First-principles data

With r²SCAN, we obtain for AlAu₄Ca₅ (space group P4/mmm, tetragonal) a density of states N(E) averaged over approximately E_F ± 0.2 eV of 0.641 states/eV per atom. With rVV10, we obtain for CO₂ (space group Fm-3m, cubic) a density of states N(E) averaged over approximately E_F ± 0.4 eV of 0.800 states/eV per atom and a relative energy E_rel (reference: R-3c structure) of 3539 meV/atom. Calculations on Ag₃Ni₂Sc₃ (space group P-62m, hexagonal) with SevenNet-l3i5 (machine-learned potential) yield a formation energy per atom of -0.42 eV atom⁻¹. Calculations on PuTe (space group Pm-3m) with r²SCAN yield a K_0 of 61 GPa. Measurements on PuTe (Fm-3m) find a bulk modulus of 34 GPa (high-pressure X-ray diffraction). Calculations on Cs2Ca2PAs (space group P4mm) with PBEsol yield an elastic modulus C13 of 15.00 GPa, an elastic modulus C33 of 35.99 GPa, an elastic modulus C44 of 7.15 GPa, a Poisson's ratio ν_H in the Hill approximation of 0.277, an aggregate compressional wave velocity V_P of 3.291 km/s and a transverse acoustic velocity v_T in polycrystalline form of 1.828 km/s. With PBEsol, we obtain for BaN₄Pb₂SrZn₂ (space group Amm2, orthorhombic) a formation energy per atom of -0.07 eV atom⁻¹. With r2SCAN+D3(BJ), we obtain for Ag₂Cl₆LiP (space group R3, rhombohedral) a V/N of 31.4 A^3/atom. With vdW-DF, we obtain for t-O₂Zr (+2.25% shear deformation between [100] and [001]) (remark: doubtful) a direction-averaged hole mass m_h (harmonic mean) of 1.596 m0. Calculations on Cs₂I₆LiY (space group Fm-3m, cubic) (+1% uniaxial strain parallel to [110]) with r²SCAN (remark: doubtful) yield a direction-averaged hole mass m_h (harmonic mean) of 0.935 m0. With HSE06, we obtain for NbPdSi (space group Pnma, orthorhombic) (+1% uniaxial strain parallel to [100]) a V/N of 15.0 A^3/atom. With rVV10, we obtain for C₈H₈Br₄ (space group P2₁/c, monoclinic) (pressurized to 2 GPa) a V/N of 11.8 A^3/atom. When C8H8Br4 (P21/c) at ambient pressure is measured, the volume is 13.40 Å³/atom (173 K, diffraction). With r²SCAN, we obtain for Fe₆In₂SbSn (space group P-6m2, hexagonal) a magnetization M of 1.56 μB per atom. Calculations on C3H12TlN (space group R3m) (at 3 GPa) with G0W0+BSE yield a lowest direct exciton binding energy of 1.257 eV, a lowest optically allowed excitonic transition energy of 5.315 eV and a refractive index at 589 nm including excitonic effects of 1.835. With LDA, we obtain for CuHgInTe3 (space group Cm) a K_0 of 52 GPa. With r²SCAN, we obtain for La6Co2Pd (space group P-31c) a density of states N(E) averaged over approximately E_F ± 0.4 eV of 1.014 states/eV per atom and an energy difference ΔE with respect to the P-31m arrangement having 67% dissimilar-atom pairs of -1.066 meV/atom. With r²SCAN, we obtain for Lu₂NiO₆V (space group R-3, rhombohedral) a magnetization M of 0.30 μB per atom. Calculations on Fe₃Ge₂ (space group R-3m, rhombohedral) (uud state) with r²SCAN yield a theoretical energy gap of 0.00 eV. Calculations on AsCuEu (space group I4₁md, tetragonal) with PET-OMat-S (machine-learned potential) yield a formation energy per atom of -0.83 eV atom⁻¹. Calculations on CoIr₇Zn₄ (space group C2, monoclinic) with HSEsol yield a density of states N(E) averaged over approximately E_F ± 0.4 eV of 0.480 states/eV per atom, a spin polarization near the Fermi level of 11.51 % and a maximum atom-resolved spin moment of 2.257 μB. With PBEsol, we obtain for Cr₂N₅Nb₂Ta (space group P1, triclinic) a magnetization M of 0.40 μB per atom. Calculations on Bi4Ti3O12 (space group I4/mmm) with TASK yield a median optical transition energy of 6.891 eV. With r2SCAN+D3(BJ)-ATM, we obtain for CdO₂S₁₂Si₄Sr₄Zn (space group P-4, tetragonal) (+3% [100] uniaxial strain, lateral dimensions fixed) an electron effective mass m* of 0.39 m0. Calculations on N₃P₅Pb₄ (space group R3, rhombohedral) with SCAN yield a theoretical energy gap of 0.00 eV. Calculations on CdZn3S3Se (space group Amm2) with PET-MAD-S 1.6 (machine-learned potential) (remark: without LO-TO splitting) yield a highest-frequency Γ mode without LO–TO splitting of 313 1/cm.